Computed values

compound & symmetry & system & functional & result & measured \\
\hline
Nb2Se5 & I4/mmm & - & SevenNet-0 (machine-learned potential) & lowest optical phonon at the zone centre (negative if imaginary) -64.04 cm⁻¹ & - \\
rock-salt ScN & - & under an applied pressure of 20 GPa & GGA-PBEsol & volume 10.3 Å³/atom & ScN (Fm-3m) at ambient pressure: volume 11.46 Å³/atom (diffraction) \\
barium iron niobium oxide Ba2FeNbO6 & P4/mmm & (110) biaxial strain, ε = -1.6% & GGA-PBE & volume 13.7 Å³/atom & - \\
Ge9Si & R3m & - & PET-OMAD-S (machine-learned potential) & volume 22.5 Å³/atom & - \\